TPSS gives Ba2CaB2O6 (R-3m) a CBM effective mass of 0.50 m_0.
DFT-r2SCAN gives Bi2O2Te (I4/mmm, tetragonal) an a-axis length of 3.989 Å, a c lattice constant of 12.79 Å, a ρ of 9.426 g/cc and a mean nearest-neighbor separation of 2.561 Å. When it is measured, a = 3.98, c = 12.7 Å (tetragonal layered).
vdW-DF-cx gives La2Au3Al4Ge (P-4m2, tetragonal) a mean density of states in a window of roughly ±0.2 eV centred on EF of 0.388 states/eV per atom.
optB86b-vdW gives Sn6H16O4P2 (P-1, triclinic) ((100)-plane biaxial strain: +1.5%) a computed minimum vertical band gap of 2.604 eV.
DFT-r2SCAN predicts that CaGaNO (Pca21, orthorhombic) has a median of the optical transition energies of 7.927 eV.
rev-vdW-DF2 predicts that AgS2TaO7 (Cmcm, orthorhombic) has a cell volume per atom of 13.8 Å3/atom.
DFT-r2SCAN predicts that MoAs2 (Cmc21, orthorhombic) ((001)-plane biaxial strain: +1%) has a mean density of states in a window of roughly ±0.2 eV centred on EF of 0.181 states/eV per atom, a strain energy of 3.035 meV per atom and an average of the two in-plane principal stresses (tension taken as positive) of 2.915 GPa.
DFT-r2SCAN gives TiMo3 (Fm-3m, cubic) a cell volume per atom of 15.6 Å3/atom.
DFT-HSE06 gives Zr4CoNi (I422) a cell volume per atom of 18.2 Å3/atom.
DFT-PBEsol predicts that Sm2YMn4Sn4 (Immm) has a cell volume per atom of 21.7 Å3/atom.
WC predicts that SrZrSbPO8 (Cm) (remark: doubtful) has a hole effective mass (harmonic mean over directions) of 4.141 m_0.
DFT-r2SCAN gives RhSn4 (P3121, trigonal) ((11-20)-plane biaxial strain: +1%) an a-axis length of 6.872 Å, a c lattice constant of 8.740 Å, a ρ of 8.127 g/cc, a mean nearest-neighbor separation of 2.773 Å, a shortest Sn–neighbor distance in the first coordination shell of 2.739 Å and a first-shell Sn bond distance (max.) of 3.406 Å. Experiment gives unstrained RhSn4 (P3121) a = 6.774, c = 8.614 Å (single crystal, single-crystal X-ray diffraction).
DFT-r2SCAN predicts that SrCaPt2Al6 (Amm2, orthorhombic) has an a-axis length of 6.087 Å, a cell parameter along the b axis of 6.084 Å, a c lattice constant of 10.91 Å, a ρ of 5.586 g/cc and a mean nearest-neighbor separation of 2.641 Å.
DFT-r2SCAN predicts that Na2CuCl3 (I4/mmm) has a CBM effective mass of 0.40 m_0.
DFT-PBEsol predicts that LaPd2Al2 (P4/nmm) (+1.5% biaxial strain in the (001) plane, other dimensions held) has a mean nearest-neighbor separation of 2.686 Å, a shortest Al–neighbor distance in the first coordination shell of 2.509 Å and a first-shell Al bond distance (max.) of 2.565 Å.
optB88-vdW predicts that HgN3 (P21/c) (at 2 GPa) has a CBM effective mass of 1.45 m_0.